| Formula | Space group | System | measured | Functional | Remark | Result |
|---|---|---|---|---|---|---|
| Co$_8$V | I4/mmm | neutral hydrogen at an interstitial site ($\mathrm{H_{i}}$), V-rich environment, 27 atoms per supercell | - | LDA | doubtful: it includes the strain energy of another functional's geometry | defect formation enthalpy ΔH$_f$ -0.58 eV |
| CuPt7Au | Imm2 | - | - | GGA-PBEsol | - | V/N 14.8 Å³ per atom |
| Ga$_2$LaNiRh | P4/nmm | - | - | r²SCAN | - | V/N 18.0 Å³ per atom |
| Cl$_6$MgMn$_2$ | C2/m | - | - | r2SCAN+rVV10 | not the ground state | maximum site-projected spin moment 4.566 μ_B |
| PbTe$_2$Zn | P3m1 | two-dimensional (2D) nanosheet, 1-layer-thick film | - | GW (G0W0 from r2SCAN) | - | computed energy gap 2.51 eV |
| VW8Mo4 | R-3m | (10-11) surface, 7.6 Å film | - | GGA-PBEsol | - | surface energy γ 3.87 J/m² |
| Al$_5$CoTa | P4/mmm | palladium-for-cobalt substitution ($\mathrm{Pd_{Co}}$), 1/4 substitution | - | LDA | doubtful: it includes the strain energy of another functional's geometry | substitutional energy 0.06 eV |
| AuMn$_4$N$_2$Ni | P$\bar{6}$m2 | cobalt-for-nickel substitution ($\mathrm{Co_{Ni}}$), 1/4 substitution | - | GGA-PBEsol | - | DOS within ~0.4 eV of E$_F$ 0.687 states/eV per atom; spin polarisation near the Fermi level -21.18 %; total spin moment m$_s$ of the cell 41 μ_B; maximum site-projected spin moment 2.232 μ_B |
| As$_2$CaSrZn | Cmc2$_1$ | antimony-for-arsenic substitution ($\mathrm{Sb_{As}}$) (6-fold site), 1/12 substitution | - | HSE06 | - | computed maximum gap around the Fermi energy 1.316 eV; computed occupied-unoccupied gap 1.316 eV |
| Ga$_5$PbPdRu$_5$ | C2 | closely spaced dopants | - | r²SCAN | - | DOS within ~0.4 eV of E$_F$ 0.442 states/eV per atom; binding energy E$_b$ of the defect pair (negative for attraction) -0.054 eV |
| H$_4$I$_2$O$_2$V | C2/m | - | - | GGA-PBEsol | - | V/N 18.0 Å³ per atom |
| Ba$_3$In$_2$O$_4$S$_2$ | I4/mmm | - | - | r2SCAN+D3(BJ)-ATM | - | ΔE$_f$ -2.24 eV atom⁻¹ |
| AuCaIn | Pnma | - | volume = 23.72 Å³/atom (diffraction) | GGA-PBEsol | - | V/N 23.3 Å³ per atom |
| Cd$_2$O$_4$Sn | Pbam | neutral oxygen vacancy defect ($\mathrm{Vac_{O}}$) (5-fold site), 28 atoms/cell | - | HSE06 | - | computed maximum gap around the Fermi energy 0.666 eV; computed occupied-unoccupied gap 0.666 eV |
| GaRuY | P$\bar{6}$m2 | neutral antisite gallium on the yttrium sublattice ($\mathrm{Ga_{Y}}$), 36 atoms/cell | - | r²SCAN | - | average outward breathing displacement of the defect's nearest neighbours -0.093 Å; maximum host-atom displacement 0.153 Å |
| La$_3$Pd | Cmcm | neutral antisite palladium on the lanthanum sublattice ($\mathrm{Pd_{La}}$) (15-fold site), 24 atoms/cell | - | GGA-PBEsol | - | DOS within ~0.4 eV of E$_F$ 1.275 states/eV per atom |
| PbFCl-type BaBrF | - | - | a = 4.508 Å | r²SCAN | - | unit-cell edge length a 4.523 Å; length of lattice vector c 7.455 Å |
| LaAgPb | - | (11-20) film, about 7 Å thick, with Au for the outermost Ag | - | GGA-PBEsol | - | vacuum work function 3.77 eV |
| O$_5$SnW | C2 | - | - | DD-PBE0 | - | computed maximum gap around the Fermi energy 3.948 eV; computed occupied-unoccupied gap 3.948 eV |
| SnAgGeSe$_{4}$ | No. 5 | - | - | r²SCAN | - | V/N 29.8 Å³ per atom |
| Fe$_2$Ir$_2$O$_7$ | Fd$\bar{3}$m | - | - | PET-OMat-S (machine-learned potential) | not the ground state | V/N 10.7 Å³ per atom |
| Al$_8$Ni$_3$ | C2/m | - | - | HSE06 | - | DOS within ~0.4 eV of E$_F$ 0.394 states/eV per atom |
| CdHg$_2$Se$_4$Sn | I$\bar{4}$2m | - | - | r²SCAN | doubtful: the gap is so narrow that the bands may be inverted | m$_e$* 0.24 m_0 |
| InRhSrZn(11$\bar{2}$0) | R3m | 4.4 Å thick | - | PET-OMAD-S (machine-learned potential) | - | surface energy γ 0.81 J/m² |